We ran DFT-LDA on a sheet of HfS2 and found that its ionization potential is 6.40 eV.
We ran DFT-LDA on a freestanding sheet of CdInAlS4 (cadmium indium aluminum sulfide) (2L, θ = 180°, S aligned over a deeper S atom) (remark: doubtful) and found that its electron affinity is 4.43 eV.
In the lab, ZrO2 (phase not stated) shows an electronic permittivity of 4.8 (refractive index squared). We ran DFT (PBEsol) on anatase-type zirconia (I41/amd) and found that its mean electronic relative permittivity is 4.485.
We ran PET-MAD-S 1.6 (machine-learned potential) on ordered Mo0.5W0.5O3 (P4mm) ((1,1) superlattice) and found that its highest zone-centre vibration of the computed cell is 988.8 cm⁻¹.
We ran DFT (PBEsol) on NbReP2 (niobium rhenium phosphide) (Pmm2) and found that its density is 9.725 g/cm³, its mean distance to the nearest neighbour is 2.455 Å, its lattice constant a is 3.216 Å, its lattice constant b is 3.217 Å, its lattice constant c is 5.629 Å and its mean distance from Nb to its 6 nearest neighbours is 2.476 Å.
When intermetallic Fe4Co2AgAu (Pmmm) ((1,1) superlattice) is calculated with DFT (PBE), the density is 10.10 g/cm³, the mean distance to the nearest neighbour is 2.478 Å, the lattice constant a is 2.752 Å, the lattice constant b is 3.475 Å, the lattice constant c is 11.10 Å and the mean distance from Ag to its 12 nearest neighbours is 2.753 Å.
When ordered KBr0.5I0.5 (C2/m) is calculated with DFT (PBEsol) (remark: doubtful: it includes the strain energy of another functional's geometry), the formation energy is -1.72 eV per atom.
When W4S4Se3Te (Pm) is calculated with r2SCAN+D3(BJ), the mean electron effective mass is 0.44 electron masses.
When ordered Ta0.5Nb0.5N (P-6m2) is calculated with AM05, the density of states within about 0.4 eV of the Fermi level is 0.097 states/eV per atom.
We ran DFT (PBEsol) on ordered CaTe0.5Se0.5 (P4/nmm) ((4,4) superlattice) (remark: doubtful) and found that its mean electron effective mass is 0.34 electron masses.
Measurements on Ag2Se (P212121) find a volume of 19.86 Å³/atom (290 K, diffraction). We ran SevenNet-l3i5 (machine-learned potential) on silver selenide (Ag2Se) (Fm-3m) and found that its volume is 22.5 Å³ per atom.
We ran DFT-LDA on Nb3Ta3C2N4 (Pmm2) ((1,1) superlattice) and found that its density of states within about 0.4 eV of the Fermi level is 0.373 states/eV per atom.
We ran rev-vdW-DF2 on a freestanding sheet of MoSeTe (bilayer, parallel stacking, Te above a hollow site) and found that its calculated smallest direct gap is 0.771 eV.
We ran r2SCAN+D3(BJ) on SnZrSe2S2 (P2/m) ((2,2) superlattice) and found that its mean distance from S to its 3 nearest neighbours is 2.590 Å and its mean distance from Se to its 3 nearest neighbours is 2.695 Å.
We ran DFT (PBEsol) on infinite-layer FeCaO2 (P4/mmm) and found that its net magnetic moment is 0.72 μB per atom.
When a freestanding sheet of ZrSeTe (bilayer, 180° twist, Te on top of Zr) is calculated with r2SCAN meta-GGA (remark: doubtful: the smearing may have much effect on the result), the ionization potential is 5.63 eV.
We ran DFT (PBEsol) on TiWV2O8 (titanium tungsten vanadium oxide) (P2) ((2,2) superlattice) and found that its density of states within about 0.4 eV of the Fermi level is 0.488 states/eV per atom, its spin polarisation near the Fermi level is 65.31 % and its largest spin moment on one atom is 1.716 μB.
When a freestanding sheet of chromium diselenide (CrSe2) is calculated with PW91, the density of states within about 0.2 eV of the Fermi level is 0.786 states/eV per atom, the spin polarisation near the Fermi level is 83.88 % and the largest spin moment on one atom is 2.443 μB.
We ran PW91 on WTaSiGe (Pmm2) ((1,1) superlattice) and found that its formation energy is -0.01 eV per atom.
We ran MACE-MPA-0 (machine-learned potential) on intermetallic Fe2PdPtNi4 (Pm) ((2,2) superlattice) and found that its bulk modulus is 198 GPa.
When a freestanding sheet of Ta2SiS2 (parallel bilayer, S-on-Si stacking) is calculated with PBE+D3(BJ), the lattice constant a is 3.504 Å, the mean distance to the nearest neighbour is 2.503 Å, the height between the outermost atoms is 14.50 Å and the spacing of the two layers' centres is 8.586 Å.
Experiment gives GaN (P63mc) an electron mass of 0.2 m_e. When wurtzite gallium nitride (P63mc) is calculated with DFT (PBE), the mean electron effective mass is 0.16 electron masses.
We ran PET-OMat-S (machine-learned potential) on Hg2Cd2S3Se (Pmm2) ((2,2) superlattice) and found that its shear modulus (Hill average) is 16.44 GPa and its Young's modulus (Hill average) is 44.34 GPa.
When a freestanding sheet of indium monosulfide (InS) (bilayer, 180° twist, S on top of In) is calculated with PBE+D3(BJ), the lattice constant a is 3.874 Å, the mean distance to the nearest neighbour is 2.534 Å, the height between the outermost atoms is 13.29 Å and the spacing of the two layers' centres is 8.107 Å.
When ZrTiSi2N4O2 (P1) (1 + 1 superlattice) is calculated with WC, the formation energy is -1.91 eV per atom.
When a freestanding sheet of boron nitride (BN) (bilayer, 180° twist, N above a hollow site) is calculated with HSE06 hybrid DFT (remark: doubtful: the step to a band edge, which was taken from another method's bands, may not hold here), the calculated smallest direct gap is 5.453 eV.
We ran optB86b-vdW on Cu2Pt2RuCoTi2 (Pmmm) ((1,1) superlattice) and found that its calculated band gap is 0.00 eV.
When AlInPBr (Pm) (2 + 2 superlattice) is calculated with DFT (PBEsol), the calculated band gap is 0.80 eV.
When a freestanding sheet of tungsten ditelluride (WTe2) (bilayer, 180° twist, Te above a hollow site) is calculated with rev-vdW-DF2, the lattice constant a is 3.550 Å, the mean distance to the nearest neighbour is 2.742 Å, the height between the outermost atoms is 10.92 Å and the spacing of the two layers' centres is 7.276 Å.
When Hf3O (hafnium oxide) (P6322) is calculated with DFT (PBEsol) (remark: doubtful), the formation energy is -1.46 eV per atom.
When Sr2MgZnF8 (strontium magnesium zinc fluoride) (P4/mmm) ((1,1) superlattice) is calculated with DFT (PBEsol), the formation energy is -3.27 eV per atom.
We ran DFT (PBE) on IrPt2Cu3 (P3m1) and found that its formation energy is 0.01 eV per atom.